Simulation summary

Mn5Si3-type Ti$_{5}$Si$_{3}$ | PBEsol | modulus of elasticity in shear (isotropic): 99.8 GPa | Young's modulus (isotropic average): 245 GPa | effective isotropic Poisson ratio: 0.227 | elastic constant C$_{11}$: 298 GPa | elastic constant C$_{12}$: 119 GPa | elastic constant C$_{13}$: 58.5 GPa [expt.: shear modulus = 96 GPa (single crystal, Hill average of elastic constants measured by resonance), Young's modulus = 268 GPa (nanoindentation), Poisson's ratio = 0.22 (hexagonal D88 (Mn5Si3 type), single crystal, derived from measured single-crystal elastic constants), C11 = 285 GPa (hexagonal Ti5Si3, 298 K), C12 = 106 GPa (single crystal, rectangular parallelepiped resonance), C13 = 53 GPa]
β-GaS [P6$_{3}$/mmc] | r²SCAN+rVV10 | modulus of elasticity in shear (isotropic): 22.8 GPa | Young's modulus (isotropic average): 56.5 GPa | effective isotropic Poisson ratio: 0.241 | elastic constant C$_{11}$: 124 GPa | elastic constant C$_{12}$: 32.8 GPa | elastic constant C$_{13}$: 10.2 GPa [expt.: C11 = 155 GPa (β, neutron scattering), C12 = 33 GPa, C13 = 15 GPa (295 K, ultrasound)]
Ca5(PO4)3F [P63/m] | vdW-DF-cx | modulus of elasticity in shear (isotropic): 41.5 GPa | Young's modulus (isotropic average): 108 GPa | effective isotropic Poisson ratio: 0.300 | elastic constant C$_{11}$: 145 GPa | elastic constant C$_{12}$: 45.8 GPa | elastic constant C$_{13}$: 63.7 GPa [expt.: shear modulus = 46.4 GPa (fluorapatite, mineral, ultrasonic), Young's modulus = 120 GPa (apatite, powder, natural mineral, isotropic compact, extrapolated from high pressure to full density, ultrasonic wave propagation), Poisson's ratio = 0.28 (apatite, powder, natural mineral, isotropic compact, extrapolated from high pressure to full density, ultrasonic wave propagation), C11 = 150.5 GPa (fluoroapatite, single crystal), C12 = 49.99 GPa (ultrasonic), C13 = 56 GPa (fluorapatite, 298 K)]
Y$_{3}$Al$_{5}$O$_{12}$ garnet | revPBE | modulus of elasticity in shear (isotropic): 98.9 GPa | Young's modulus (isotropic average): 246 GPa | effective isotropic Poisson ratio: 0.243 | elastic constant C$_{11}$: 285 GPa | elastic constant C$_{12}$: 96.8 GPa | elastic constant C$_{13}$: 96.8 GPa [expt.: shear modulus = 114 GPa (single crystal, 295 K, from measured single-crystal elastic constants), Young's modulus = 300 GPa (ceramic), Poisson's ratio = 0.25 (garnet, single crystal, laser rod material), C11 = 333.5 GPa (garnet), C12 = 110.7 GPa (garnet, single crystal, 298 K)]
Cl1 Na1 | B3LYP | modulus of elasticity in shear (isotropic): 14.7 GPa | Young's modulus (isotropic average): 36.7 GPa | effective isotropic Poisson ratio: 0.246 | elastic constant C$_{11}$: 46.8 GPa | elastic constant C$_{12}$: 12.7 GPa | elastic constant C$_{13}$: 12.7 GPa [expt.: shear modulus = 14.7 GPa (polycrystal, 98% dense), Young's modulus = 40 GPa (polycrystal, hot forged), Poisson's ratio = 0.25 (rock salt), C11 = 48.7 GPa (single crystal, 298 K, adiabatic), C12 = 12.8 GPa (cubic, single crystal, 298 K, adiabatic)]
rock-salt PbTe | r²SCAN+D4 | modulus of elasticity in shear (isotropic): 26.9 GPa | Young's modulus (isotropic average): 65.9 GPa | effective isotropic Poisson ratio: 0.224 | elastic constant C$_{11}$: 116 GPa | elastic constant C$_{12}$: 1.7 GPa | elastic constant C$_{13}$: 1.7 GPa [expt.: shear modulus = 22 GPa (cubic, 293 K, polycrystal average from single-crystal data), Young's modulus = 56 GPa (cubic, 293 K, polycrystal average from single-crystal data), Poisson's ratio = 0.27 (cubic, 293 K, polycrystal average from single-crystal data), C11 = 107.95 GPa (altaite, 298 K), C12 = 7.64 GPa (altaite, 298 K)]
Nb$_{2}$AlC MAX phase [P6$_{3}$/mmc] | LAK | modulus of elasticity in shear (isotropic): 118 GPa | Young's modulus (isotropic average): 292 GPa | effective isotropic Poisson ratio: 0.231 | elastic constant C$_{11}$: 320 GPa | elastic constant C$_{12}$: 106 GPa | elastic constant C$_{13}$: 117 GPa [expt.: shear modulus = 117 GPa (polycrystal, ultrasonic speeds of sound), Young's modulus = 294 GPa (ceramic), Poisson's ratio = 0.21]
α-CsCl [Pm$\bar{3}$m] | PBE0 | modulus of elasticity in shear (isotropic): 8.62 GPa | Young's modulus (isotropic average): 21.9 GPa | effective isotropic Poisson ratio: 0.268 | elastic constant C$_{11}$: 34.6 GPa | elastic constant C$_{12}$: 6.3 GPa | elastic constant C$_{13}$: 6.3 GPa [expt.: shear modulus = 10.1 GPa, Young's modulus = 25 GPa, Poisson's ratio = 0.266 (298 K, adiabatic, Hill average of single-crystal elastic constants, ultrasonic), C11 = 36.64 GPa (CsCl type, single crystal, 298 K, adiabatic), C12 = 9 GPa (CsCl type, 298 K)]
Al1 N1 Ti2 [P6$_{3}$/mmc] | revPBE | modulus of elasticity in shear (isotropic): 115 GPa | Young's modulus (isotropic average): 275 GPa | effective isotropic Poisson ratio: 0.194 | elastic constant C$_{11}$: 301 GPa | elastic constant C$_{12}$: 64.5 GPa | elastic constant C$_{13}$: 85.4 GPa [expt.: shear modulus = 120 GPa (speed of sound), Young's modulus = 277 GPa (211 MAX phase), Poisson's ratio = 0.18 (MAX phase, hexagonal)]
siderite (FeCO$_{3}$) [R$\bar{3}$c] | r²SCAN+U | modulus of elasticity in shear (isotropic): 45.9 GPa | Young's modulus (isotropic average): 123 GPa | effective isotropic Poisson ratio: 0.335 [expt.: shear modulus = 51 GPa (siderite, isotropic polycrystal average), Poisson's ratio = 0.32 (siderite, isotropic polycrystalline average); FeCO3 (siderite, R-3c): Young's modulus = 125 GPa (film, 298 K, average, polycrystalline corrosion scale grown on carbon steel, Vickers micro-indentation)]
B2 C1 Ni2 Y1 [I4/mmm] | HSEsol | modulus of elasticity in shear (isotropic): 79.2 GPa | Young's modulus (isotropic average): 211 GPa | effective isotropic Poisson ratio: 0.330 | elastic constant C$_{11}$: 315 GPa | elastic constant C$_{12}$: 146 GPa | elastic constant C$_{13}$: 166 GPa [expt.: C11 = 284 GPa (300 K, time of flight), C12 = 145 GPa (single crystal, 300 K, ultrasonic time of flight), C13 = 125 GPa (300 K, ultrasound)]
Ni3Si [Pm-3m] | OFR2 | modulus of elasticity in shear (isotropic): 117 GPa | Young's modulus (isotropic average): 303 GPa | effective isotropic Poisson ratio: 0.291 | elastic constant C$_{11}$: 353 GPa | elastic constant C$_{12}$: 186 GPa | elastic constant C$_{13}$: 186 GPa [expt.: Young's modulus = 139.3 GPa]
MgAl$_{2}$O$_{4}$ spinel [Fd$\bar{3}$m] | HSE06+D3 | modulus of elasticity in shear (isotropic): 108 GPa | Young's modulus (isotropic average): 277 GPa | effective isotropic Poisson ratio: 0.282 | elastic constant C$_{11}$: 293 GPa | elastic constant C$_{12}$: 171 GPa | elastic constant C$_{13}$: 171 GPa [expt.: shear modulus = 106 GPa (294 K, impulse excitation of vibration), Young's modulus = 271 GPa (spinel, ceramic), Poisson's ratio = 0.26 (spinel, ceramic, Raytran spinel), C11 = 279 GPa (spinel, single crystal, 298 K), C12 = 155.4 GPa (cubic, single crystal, 298 K)]
pyrochlore Yb$_{2}$Ti$_{2}$O$_{7}$ | PBEsol | modulus of elasticity in shear (isotropic): 98.8 GPa | Young's modulus (isotropic average): 252 GPa | effective isotropic Poisson ratio: 0.277 | elastic constant C$_{11}$: 332 GPa | elastic constant C$_{12}$: 117 GPa | elastic constant C$_{13}$: 117 GPa
h-LuMnO$_{3}$ [P6$_{3}$cm] | r²SCAN+D4 | modulus of elasticity in shear (isotropic): 81.0 GPa | Young's modulus (isotropic average): 211 GPa | effective isotropic Poisson ratio: 0.304 | elastic constant C$_{11}$: 243 GPa | elastic constant C$_{12}$: 127 GPa | elastic constant C$_{13}$: 134 GPa
α-NbO$_{2}$ [I4$_{1}$/a] | revPBE | modulus of elasticity in shear (isotropic): 78.6 GPa | Young's modulus (isotropic average): 208 GPa | effective isotropic Poisson ratio: 0.323 | elastic constant C$_{11}$: 308 GPa | elastic constant C$_{12}$: 125 GPa | elastic constant C$_{13}$: 143 GPa [expt.: shear modulus = 97.19 GPa (tetragonal, 296 K, Hill average from single-crystal constants, ultrasonic pulse), Poisson's ratio = 0.319 (tetragonal, 296 K, Hill average from single-crystal constants, ultrasonic pulse), C11 = 433 GPa (295 K, ultrasonic velocities), C12 = 93 GPa (single crystal, 293 K), C13 = 171 GPa (low-temperature phase (distorted rutile), single crystal, low temperature)]
CsCl-type TmCd [Pm-3m] | r²SCAN+D3 | modulus of elasticity in shear (isotropic): 34.2 GPa | Young's modulus (isotropic average): 88.1 GPa | effective isotropic Poisson ratio: 0.289 | elastic constant C$_{11}$: 92.3 GPa | elastic constant C$_{12}$: 58.4 GPa | elastic constant C$_{13}$: 58.4 GPa
C49 ZrSi$_{2}$ | revTPSS | modulus of elasticity in shear (isotropic): 105 GPa | Young's modulus (isotropic average): 250 GPa | effective isotropic Poisson ratio: 0.191 | elastic constant C$_{11}$: 250 GPa | elastic constant C$_{12}$: 83.5 GPa | elastic constant C$_{13}$: 99.1 GPa [expt.: Young's modulus = 234.8 GPa (ceramic, 293 K, hot pressed, grain size 20-30 um), Poisson's ratio = 0.22]
B4 Li2 O7 [I4$_{1}$cd] | B3LYP | modulus of elasticity in shear (isotropic): 43.7 GPa | Young's modulus (isotropic average): 98.7 GPa | effective isotropic Poisson ratio: 0.129 | elastic constant C$_{11}$: 127 GPa | elastic constant C$_{12}$: 13.5 GPa | elastic constant C$_{13}$: 28.4 GPa [expt.: C11 = 128.4 GPa (single crystal, 298 K), C12 = 4.6 GPa (single crystal, 298 K), C13 = 33.5 GPa (tetragonal (4mm), single crystal)]
rock-salt YbSe [Fm$\bar{3}$m] | vdW-DF-cx | modulus of elasticity in shear (isotropic): 44.0 GPa | Young's modulus (isotropic average): 106 GPa | effective isotropic Poisson ratio: 0.200 | elastic constant C$_{11}$: 160 GPa | elastic constant C$_{12}$: 7.7 GPa | elastic constant C$_{13}$: 7.7 GPa
C2 K2 Mg1 O6 [R$\bar{3}$m] | revPBE+D3 | modulus of elasticity in shear (isotropic): 25.7 GPa | Young's modulus (isotropic average): 66.8 GPa | effective isotropic Poisson ratio: 0.299 | elastic constant C$_{11}$: 160 GPa | elastic constant C$_{12}$: 49.8 GPa | elastic constant C$_{13}$: 24.2 GPa
cubic Laves phase GdAl$_{2}$ | HSE06+D3 | modulus of elasticity in shear (isotropic): 78.4 GPa | Young's modulus (isotropic average): 182 GPa | effective isotropic Poisson ratio: 0.163 | elastic constant C$_{11}$: 201 GPa | elastic constant C$_{12}$: 34.8 GPa | elastic constant C$_{13}$: 34.8 GPa [expt.: C11 = 161 GPa, C12 = 34.92 GPa (4 K, measured elastic constants)]
GdAlO3 perovskite [Pnma] | vdW-DF3-opt2 | modulus of elasticity in shear (isotropic): 115 GPa | Young's modulus (isotropic average): 289 GPa | effective isotropic Poisson ratio: 0.252 | elastic constant C$_{11}$: 289 GPa | elastic constant C$_{12}$: 120 GPa | elastic constant C$_{13}$: 120 GPa [expt.: shear modulus = 120 GPa (perovskite, isotropic aggregate)]
hexagonal CrH | BLYP | modulus of elasticity in shear (isotropic): 133 GPa | Young's modulus (isotropic average): 334 GPa | effective isotropic Poisson ratio: 0.253 | elastic constant C$_{11}$: 382 GPa | elastic constant C$_{12}$: 157 GPa | elastic constant C$_{13}$: 134 GPa
chalcopyrite CuInTe$_{2}$ | PBEsol | modulus of elasticity in shear (isotropic): 20.9 GPa | Young's modulus (isotropic average): 55.1 GPa | effective isotropic Poisson ratio: 0.319 | elastic constant C$_{11}$: 68.3 GPa | elastic constant C$_{12}$: 42.8 GPa | elastic constant C$_{13}$: 42.0 GPa [expt.: Young's modulus = 64 GPa (chalcopyrite, ultrasound), Poisson's ratio = 0.313]
NaCl-type RbBr | PBE0 | modulus of elasticity in shear (isotropic): 6.67 GPa | Young's modulus (isotropic average): 17.0 GPa | effective isotropic Poisson ratio: 0.275 | elastic constant C$_{11}$: 29.2 GPa | elastic constant C$_{12}$: 4.3 GPa | elastic constant C$_{13}$: 4.3 GPa [expt.: shear modulus = 6.5 GPa (polycrystal, 298 K), Young's modulus = 16.71 GPa (NaCl structure, polycrystal, 298 K, Voigt-Reuss-Hill average of single-crystal constants, from single-crystal elastic constants), Poisson's ratio = 0.298 (isotropic average of measured elastic constants), C11 = 38.63 GPa (4.2 K), C12 = 4.8 GPa (single crystal)]
Cl1 Cr1 O1 [Pmmn] | revPBE+D3 | modulus of elasticity in shear (isotropic): 32.0 GPa | Young's modulus (isotropic average): 77.2 GPa | effective isotropic Poisson ratio: 0.207 | elastic constant C$_{11}$: 146 GPa | elastic constant C$_{12}$: 25.9 GPa | elastic constant C$_{13}$: 14.8 GPa
As1 Fe2 [P4/nmm] | vdW-DF2 | modulus of elasticity in shear (isotropic): 22.2 GPa | Young's modulus (isotropic average): 60.3 GPa | effective isotropic Poisson ratio: 0.358 | elastic constant C$_{11}$: 111 GPa | elastic constant C$_{12}$: 33.2 GPa | elastic constant C$_{13}$: 56.2 GPa
matlockite-type PbBrF | r2SCAN | modulus of elasticity in shear (isotropic): 17.4 GPa | Young's modulus (isotropic average): 45.3 GPa | elastic constant C$_{11}$: 77.8 GPa | elastic constant C$_{12}$: 39.0 GPa | elastic constant C$_{13}$: 32.6 GPa | elastic constant C$_{33}$: 33.7 GPa
NiCr2O4 [Fd-3m] | PBE+U | modulus of elasticity in shear (isotropic): 58.6 GPa | Young's modulus (isotropic average): 158 GPa | effective isotropic Poisson ratio: 0.346
rock-salt CsF [Fm$\bar{3}$m] | rev-vdW-DF2 | modulus of elasticity in shear (isotropic): 10.8 GPa | Young's modulus (isotropic average): 28.4 GPa | effective isotropic Poisson ratio: 0.315 | elastic constant C$_{11}$: 51.8 GPa | elastic constant C$_{12}$: 12.4 GPa | elastic constant C$_{13}$: 12.4 GPa [expt.: shear modulus = 9.61 GPa (NaCl structure, polycrystal, 298 K, Voigt-Reuss-Hill average of single-crystal constants, from single-crystal elastic constants), Young's modulus = 25.41 GPa (NaCl structure, polycrystal, 298 K, Voigt-Reuss-Hill average of single-crystal constants, from single-crystal elastic constants), Poisson's ratio = 0.323 (NaCl structure, polycrystal, 298 K, Voigt-Reuss-Hill average of single-crystal constants, from single-crystal elastic constants), C11 = 44.06 GPa (NaCl structure), C12 = 15.4 GPa (rocksalt)]
monoclinic EuPO$_{4}$ | RPBE | modulus of elasticity in shear (isotropic): 36.8 GPa | Young's modulus (isotropic average): 94.5 GPa | effective isotropic Poisson ratio: 0.285 | elastic constant C$_{11}$: 166 GPa | elastic constant C$_{12}$: 48.6 GPa | elastic constant C$_{13}$: 57.4 GPa [expt.: shear modulus = 63 GPa (monazite), Young's modulus = 162 GPa (polycrystal)]